Simulation summary

Ga$_2$AlB$_2$Sb$_5$ [Cm]; HSE06; volume: 24.1 A^3/atom
InAsS$_3$ [C2/m]; HSE06+D3(BJ); formation energy from the elements: -0.40 eV per atom
Cs$_2$Pd$_2$PtSe$_4$ [Fmmm]; PBEsol (remark: doubtful); static ε$_r$: 10.5
NbRh$_3$In$_2$ [P4/mmm]; SevenNet-0 (machine-learned potential) (remark: doubtful: it relaxed to a cell whose proportions differ from the given one's by over 8%); C$_{44}$: 50.07 GPa; Poisson's ratio from the Hill-averaged bulk and shear moduli: 0.431; longitudinal acoustic velocity (polycrystalline average): 4.188 km/s; polycrystalline transverse sound velocity: 1.458 km/s; Debye temperature from elastic constants: 192.3 K
AgAlS$_2$ (silver aluminium sulfide) [P-4m2], at 1.5 GPa; rev-vdW-DF2; volume: 20.9 A^3/atom; vs expt.: AgAlS2 (P3m1) at ambient pressure: volume = 18.14 Å³/atom (diffraction)
MoNbCSn [P-3m1]; r²SCAN; electronic density of states near the Fermi level (within about 0.2 eV): 0.547 states/eV per atom
ZrMoS$_3$Te [P3m1]; r2SCAN+rVV10 (remark: without LO-TO splitting); top zone-centre optical mode: 366 cm⁻¹
PbSnSeS [C2/m]; LDA; volume: 25.0 A^3/atom
NbNi$_3$ [Pmmn], +2% uniaxial strain along [010], other dimensions held; PBEsol; electronic density of states near the Fermi level (within about 0.2 eV): 0.680 states/eV per atom; E$_{strained}$ − E$_{unstrained}$: 5.672 meV/atom; longitudinal stress in uniaxial tension (+) or compression (−): 7.305 GPa
SrAg$_5$ [P6/mmm], on the lattice of SrMg5; LDA (VWN); electronic density of states near the Fermi level (within about 0.2 eV): 0.408 states/eV per atom
NbPt$_3$Zn$_2$ [P4/mmm]; r²SCAN; a: 2.848 Å; lattice parameter c: 10.98 Å; crystallographic density D$_x$: 15.09 g/cc; mean distance to the closest neighbouring atom: 2.695 Å; mean separation ⟨d⟩ between niobium and its 12 closest neighbors: 2.826 Å
Mg$_3$N$_2$ (magnesium nitride) [P6$_3$/mmc]; HSE12; lowest zone-centre optic mode frequency (negative when imaginary): 144.6 cm⁻¹
AgAl$_2$S$_3$I [Cm]; PBEsol; formation energy from the elements: -0.84 eV per atom
AlBAs$_2$ [R3m], -3% uniaxial strain along [1-100]; HSE06; calculated electronic band gap: 0.70 eV
EuFeCoP$_2$ [I-4m2]; r²SCAN; electronic density of states near the Fermi level (within about 0.2 eV): 0.524 states/eV per atom; spin polarization near the Fermi level: 23.98 %; maximum local spin moment: 6.833 μ_B
MgCdGa$_4$O$_8$ [F-43m], on the lattice of MgCdIn4O8; HSE06; calculated electronic band gap: 2.71 eV
Ca$_2$CuSnN [P4/mmm]; AM05 (remark: doubtful: it includes the strain energy of another functional's geometry); formation energy from the elements: -0.43 eV per atom
Ga$_2$Al$_3$P$_5$ [R3m]; r2SCAN0; calculated direct band gap: 3.852 eV
HfZr$_2$O$_6$ [Cm]; PBEsol; lowest zone-centre optic mode frequency (negative when imaginary): 98.71 cm⁻¹; mean high-frequency relative permittivity: 4.595; static refractive index n(0) averaged over directions: 2.144
PbHg$_3$Se$_2$Te$_2$ [Cm]; PET-OMat-S (machine-learned potential) (remark: without LO-TO splitting); top zone-centre optical mode: 159 cm⁻¹
Cd$_4$S$_3$Te [P-4m2]; r²SCAN (remark: doubtful); κ$_L$,c(300 K): 3.428 W/m-K
PbSn$_4$SeTe$_4$ [I4mm], +2% biaxial strain in the (100) plane; r²SCAN; calculated electronic band gap: 0.19 eV
Ta$_4$Mn [I4/m]; PET-OMat-S (machine-learned potential); formation energy from the elements: -0.07 eV per atom
Sr3GaO [Pm-3m]; r²SCAN; volume: 26.9 A^3/atom